Simulation summary

diffusion Monte Carlo on cohesion (with LDA's fixed nodes, against r2SCAN) run on monoclinic K3HP2O6F2 [No. 9] finished: correction by diffusion Monte Carlo to the cohesive energy = 0.00 eV per atom
r²SCAN run on cubic Ta4Fe2N [No. 227] finished: formation energy = -0.5 eV per atom
derived from DFT (r2SCAN) run on orthorhombic Bi2MoO6 [No. 64] finished: band gap of the r2SCAN run from which G0W0 starts = 0.45 eV
r²SCAN run on UNbC2 [R-3m] finished: net magnetic moment = 0.0 μB per atom
r²SCAN run on cristobalite-type BPO4 [I-4] finished: volume = 11 Å³ per atom [measured: volume 10.38 Å³/atom (diffraction)]
the RPA on a reaction (on r2SCAN's orbitals) run on AgInI4 [I-4] finished: energy to give off solid I by the RPA = 0.78 eV per I atom
the RPA on formation and cohesion (on r2SCAN's orbitals) run on hexagonal MgAuGa [No. 189] finished: cohesive energy by the RPA = 2.87 eV per atom, formation energy by the RPA = -0.415 eV per atom
HSE06 run on orthorhombic SiPN3 [No. 31] finished: theoretical least direct gap = 5.48 eV
AFQMC on cohesion (with the RPA's size correction) run on tetragonal CaBe2N2 [No. 140] finished: cohesive energy by AFQMC = 4.97 eV per atom, share of the cohesive energy that comes from correlation = 33 %
r2SCAN+rVV10 run on monoclinic Cu(IO3)2 (copper(II) iodate) [No. 11] (remark: the magnetic order is undecided) finished: net magnetic moment = 0.1 μB per atom
HSE06 run on chalcopyrite-type LiPN2 finished: theoretical least direct gap = 6.02 eV
r²SCAN run on cubic TaOs3 [No. 221], (221) face finished: work function = 4.7 eV
r²SCAN run on tetragonal LaMnRhSi2 [No. 119] finished: energy to give off solid Mn = 0.43 eV per Mn atom
DFT (HSE06) run on Fe3O4 [Cmcm] finished: band gap of the HSE06 run from which G0W0 starts = 1.61 eV
r²SCAN run on triclinic FeS2Cl5 [No. 1] finished: density = 1.86 g/cm³, energy above competing phases = 36 meV/atom, cohesive energy = 2.76 eV/atom
r²SCAN run on rhombohedral Ca5Y3Se8 [No. 166] finished: volume = 25 Å³ per atom